Within PBE, ordered AlAs0.5Sb0.5 in P3m1, No. 156 (-1% [0001] uniaxial strain) is found to have a unit-cell edge length a of 4.224 angstrom, a lattice parameter c of 6.881 angstrom, a mass density of 3.915 g/cm³, a nearest-neighbor distance averaged over all atoms of 2.536 angstrom, a smallest first-neighbour distance of aluminum of 2.484 angstrom and a longest Al–neighbour distance in the first coordination sphere of 2.677 angstrom.

In4V3Hf2 in P6_3/mcm, No. 193 was studied in PBE, where its unit-cell edge length a equals 8.389 angstrom and its lattice parameter c equals 5.857 angstrom.

NiPt3Si4 in Pm, No. 6 (under biaxial strain of +2% in the (001) plane) was studied in PBE, where its unit-cell edge length a equals 5.610 angstrom, its b-axis lattice constant equals 3.641 angstrom, its lattice parameter c equals 5.836 angstrom, its mass density equals 10.54 g/cm³, its nearest-neighbor distance averaged over all atoms equals 2.394 angstrom and its smallest first-neighbour distance of silicon equals 2.369 angstrom.

Within PBEsol, AlNi2As in Pmc2_1, No. 26 is found to have a unit-cell edge length a of 3.563 angstrom, a b-axis lattice constant of 5.568 angstrom, a lattice parameter c of 5.251 angstrom, a mass density of 6.991 g/cm³, a nearest-neighbor distance averaged over all atoms of 2.337 angstrom and a smallest first-neighbour distance of aluminum of 2.371 angstrom.

Within PBEsol, CoMnO3 in R-3 (-1.5% uniaxial strain along [0001]) is found to have a unit-cell edge length a of 4.836 angstrom, a lattice parameter c of 13.45 angstrom, a mass density of 5.921 g/cm³, a nearest-neighbor distance averaged over all atoms of 1.871 angstrom, a smallest first-neighbour distance of oxygen of 1.858 angstrom and a longest O–neighbour distance in the first coordination sphere of 2.105 angstrom. Experimentally, unstrained CoMnO3 (ilmenite, R-3) has a = 4.933, c = 13.71 Å (298 K).

Within PBEsol, ordered Ge1.5Si1.5N4 in C2, No. 5 (under biaxial strain of +1% in the (010) plane) is found to have a unit-cell edge length a of 9.463 angstrom, a b-axis lattice constant of 6.568 angstrom, a lattice parameter c of 6.644 angstrom, a mass density of 4.666 g/cm³, a nearest-neighbor distance averaged over all atoms of 1.769 angstrom and a smallest first-neighbour distance of nitrogen of 1.737 angstrom.

CsCoSi3O8 in C2 was studied in PBE+U, where its unit-cell edge length a equals 9.312 angstrom, its b-axis lattice constant equals 13.59 angstrom, its lattice parameter c equals 7.346 angstrom and its ∠(a, c) of the conventional cell equals 115.9 degrees.

CuPtAsS2 in Cmc2_1, No. 36 (+2.4% [010] uniaxial strain) was studied in r2SCAN, where its unit-cell edge length a equals 3.724 angstrom, its b-axis lattice constant equals 16.21 angstrom, its lattice parameter c equals 5.854 angstrom, its mass density equals 7.476 g/cm³, its nearest-neighbor distance averaged over all atoms equals 2.299 angstrom and its smallest first-neighbour distance of arsenic equals 2.282 angstrom. Measurements on CuPtAsS2 (Cmc21) find a = 3.756, b = 15.876, c = 5.852 Å (diffraction, on the paper's own axes). Measurements on unstrained CuPtAsS2 (daomanite, Ama2) find a density of 7.57 g/cm³.

Within PBE+U, EuGeN2 in Cmce, No. 64 is found to have a unit-cell edge length a of 5.726 angstrom, a b-axis lattice constant of 11.83 angstrom and a lattice parameter c of 7.290 angstrom.

Within PBE, GeCO4 in Cc, No. 9 is found to have a unit-cell edge length a of 10.22 angstrom, a b-axis lattice constant of 7.659 angstrom, a lattice parameter c of 4.192 angstrom, a mass density of 3.257 g/cm³, a nearest-neighbor distance averaged over all atoms of 1.520 angstrom and a ∠(a, c) of the conventional cell of 112.5 degrees.

HfZr3O8 in I-42m (+0.5% uniaxial strain along [001]) was studied in PBE, where its unit-cell edge length a equals 5.109 angstrom, its lattice parameter c equals 10.59 angstrom, its mass density equals 6.972 g/cm³, its nearest-neighbor distance averaged over all atoms equals 2.070 angstrom, its smallest first-neighbour distance of hafnium equals 2.061 angstrom and its longest Hf–neighbour distance in the first coordination sphere equals 2.061 angstrom.

Within PBE, Mg2Mn2B in Cmcm is found to have a unit-cell edge length a of 2.910 angstrom, a b-axis lattice constant of 27.92 angstrom and a lattice parameter c of 10.22 angstrom.

Within PBE+D3(BJ), Sn3HfS3Se5 in Pm, No. 6 (under biaxial strain of -2.25% in the (001) plane) is found to have a unit-cell edge length a of 6.397 angstrom, a b-axis lattice constant of 3.654 angstrom, a lattice parameter c of 12.19 angstrom, a mass density of 5.978 g/cm³, a nearest-neighbor distance averaged over all atoms of 2.604 angstrom and a smallest first-neighbour distance of selenium of 2.661 angstrom.

Within LDA, La2RuTiO6 in Fm-3m is found to have a unit-cell edge length a of 7.757 angstrom, a mass density of 7.438 g/cm³, a nearest-neighbor distance averaged over all atoms of 2.079 angstrom, a smallest first-neighbour distance of titanium of 1.905 angstrom and a longest Ti–neighbour distance in the first coordination sphere of 1.905 angstrom.

Within PBEsol, Al4P2BiSb in Pmm2, No. 25 is found to have a unit-cell edge length a of 4.133 angstrom, a b-axis lattice constant of 8.267 angstrom, a lattice parameter c of 5.864 angstrom, a mass density of 4.149 g/cm³, a nearest-neighbor distance averaged over all atoms of 2.484 angstrom and a smallest first-neighbour distance of bismuth of 2.669 angstrom.

BaHg in Pm-3m was studied in PBE, where its unit-cell edge length a equals 4.211 angstrom, its mass density equals 7.513 g/cm³, its nearest-neighbor distance averaged over all atoms equals 3.647 angstrom, its smallest first-neighbour distance of mercury equals 3.647 angstrom and its longest Hg–neighbour distance in the first coordination sphere equals 3.647 angstrom. In the lab, BaHg (Pm-3m) shows a = 4.133 Å (CsCl type).

RbGeBrI2 in Cm (+2.4% uniaxial strain along [001]) was studied in PBEsol, where its unit-cell edge length a equals 8.470 angstrom, its b-axis lattice constant equals 8.246 angstrom, its lattice parameter c equals 5.677 angstrom, its mass density equals 4.132 g/cm³, its nearest-neighbor distance averaged over all atoms equals 2.868 angstrom and its longest Rb–neighbour distance in the first coordination sphere equals 4.162 angstrom.

Co3Mn in Pm-3m was studied in PBEsol (remark: doubtful), where its unit-cell edge length a equals 3.425 angstrom, its mass density equals 9.580 g/cm³, its nearest-neighbor distance averaged over all atoms equals 2.422 angstrom, its smallest first-neighbour distance of manganese equals 2.422 angstrom and its longest Mn–neighbour distance in the first coordination sphere equals 2.422 angstrom.

Be2MgAs2 in P-3m1, No. 164 was studied in PBEsol, where its unit-cell edge length a equals 3.767 angstrom, its lattice parameter c equals 6.397 angstrom, its mass density equals 4.059 g/cm³ and its nearest-neighbor distance averaged over all atoms equals 2.382 angstrom. When it is measured, a = 3.781 Å (Guinier powder X-ray diffraction).

Within PBE, ordered Zr0.75Ti0.25O2 in I-42m, No. 121 (under biaxial strain of +2% in the (001) plane) is found to have a unit-cell edge length a of 5.171 angstrom, a lattice parameter c of 10.43 angstrom, a mass density of 5.351 g/cm³, a nearest-neighbor distance averaged over all atoms of 2.009 angstrom, a smallest first-neighbour distance of oxygen of 1.870 angstrom and a longest O–neighbour distance in the first coordination sphere of 2.230 angstrom.

Within PBE+U, Mn2BaSb2O8 in R-3, No. 148 is found to have a unit-cell edge length a of 5.398 angstrom and a lattice parameter c of 24.07 angstrom.

Al2Ta in P6_222, No. 180 was studied in PBEsol, where its unit-cell edge length a equals 4.973 angstrom, its lattice parameter c equals 6.921 angstrom, its mass density equals 7.893 g/cm³ and its nearest-neighbor distance averaged over all atoms equals 2.705 angstrom.

Within rev-vdW-DF2, NbReTe4 in P3m1, No. 156 (pressure: 3 GPa) is found to have a unit-cell edge length a of 3.534 angstrom, a lattice parameter c of 13.31 angstrom, a mass density of 9.106 g/cm³, a nearest-neighbor distance averaged over all atoms of 2.744 angstrom, a smallest first-neighbour distance of niobium of 2.776 angstrom and a longest Nb–neighbour distance in the first coordination sphere of 2.780 angstrom.

Within PBEsol, L12-ordered NiPt3 is found to have a unit-cell edge length a of 3.824 angstrom, a mass density of 19.12 g/cm³ and a nearest-neighbor distance averaged over all atoms of 2.704 angstrom.